Simulation summary

tetragonal ordered Mg₀.₂₅Cd₀.₇₅Te (space group I-42m)
functional: HISS+SOC
computed smallest direct gap: 1.971 eV

cubic Si (space group Ia-3), +1% equibiaxial strain in (111)
functional: DFT-PBEsol
volume: 18.2 Å³ per atom
experiment: unstrained Si (Ia-3): volume = 18.26 Å³/atom (diffraction)

trigonal GaAl₃As₃Sb (space group P3m1), +2.4% biaxial strain in (0001), no Poisson relaxation
functional: GFN1-xTB (tight binding)
remark: without LO-TO splitting
highest zone-center phonon: 366 cm⁻¹

rhombohedral HgMg₃Te₃Se (space group R3m)
functional: DFT-r2SCAN
volume: 32.3 Å³ per atom

tetragonal HfSn₃O₈ (space group I-42m)
functional: r2SCAN+rVV10
volume: 11.3 Å³ per atom

rhombohedral Ca₂LaTaO₆ (space group R-3)
functional: DFT-HSE06
computed smallest direct gap: 5.597 eV

orthorhombic WRuAg₂ (space group Amm2)
functional: r2SCAN+SOC
volume: 16.2 Å³ per atom

cubic YAg (space group Pm-3m)
functional: DFT-PBEsol
lattice constant a: 3.581 Å
density: 7.115 g/cm³
mean distance to the nearest neighbour: 3.101 Å
mean distance from Y to its 8 nearest neighbours: 3.101 Å
experiment: a = 3.62 Å (CsCl type, 298 K)

hexagonal KCuS (space group P6₃/mmc)
functional: MACE-MPA-0 (machine-learned potential)
lowest optical phonon at the zone centre (negative if imaginary): 55.91 cm⁻¹

rhombohedral CuGePTe (space group R3m)
functional: WC
density of states within about 0.2 eV of the Fermi level: 0.328 states/eV per atom
mean Fermi velocity: 4.395 10⁵ m/s

triclinic NbV₃Au₂ (space group P-1)
functional: SevenNet-l3i5 (machine-learned potential)
formation energy: -0.07 eV per atom

trigonal TiWP₂ (space group P-3m1)
functional: PBEsol+DMFT
largest lasting moment of a d shell in the paramagnet: 0.099 μB
largest instantaneous moment of a d shell: 1.633 μB
mass enhancement of the quasiparticles: 1.089

tetragonal K₂YbCl₄ (space group I4/mmm)
functional: DFT-r2SCAN
lowest optical phonon at the zone centre (negative if imaginary): -38.90 cm⁻¹

SrIn4Bi2 (space group C2/m)
functional: DFT-PBEsol
formation energy: -0.23 eV per atom

monoclinic Be₄Si₃CN₈ (space group C2), uniaxially strained by -3.6% along [001]
functional: HSE06+BSE
refractive index at 589 nm with excitons: 2.176

tetragonal Sr₂OTe (space group P4/nmm), fixed Ba₂OTe cell
functional: evGW@r2SCAN
computed smallest direct gap: 3.780 eV

monoclinic Sr₂ZrPbO₆ (space group P2₁/c)
functional: DFT-r2SCAN
formation energy: -2.77 eV per atom

L12 TiAl₃
functional: RPA@PBEsol
remark: doubtful: it includes the strain energy of another functional's geometry
formation energy: -0.36 eV per atom
experiment: TiAl3 (γ, I4/mmm): formation enthalpy = -142.3 kJ/mol

orthorhombic Zn₂PbO₄ (space group Cmmm)
functional: DFT-r2SCAN
formation energy: -1.35 eV per atom

monoclinic MgZnZrTiN₄ (space group P2/m)
functional: DFT-PBEsol
remark: doubtful: the cell and its end members may not have kept one structure
energy of mixing from Mg2ZrTiN4 and Zn2ZrTiN4 in the P2/m structure: -8.351 meV/atom

orthorhombic InAlPSb (space group Pmm2), fixed InAlAsSb cell
functional: DFT-r2SCAN
lowest optical phonon at the zone centre (negative if imaginary): 40.24 cm⁻¹

tetragonal SrTiGe (space group P4/nmm)
functional: SevenNet-0 (machine-learned potential)
remark: doubtful: it relaxed to a cell whose proportions differ from the given one's by over 8%
shear modulus (Hill average): 9.57 GPa
Young's modulus (Hill average): 24.88 GPa
elastic constant C11: 45.27 GPa
elastic constant C12: 16.18 GPa
elastic constant C13: 11.85 GPa
elastic constant C33: 25.46 GPa

rhombohedral MgAcGeBr (space group R-3m)
functional: RS-DDH
computed band gap: 1.61 eV

MnIrTe (space group F-43m)
functional: MACE-MPA-0 (machine-learned potential)
formation energy: -0.09 eV per atom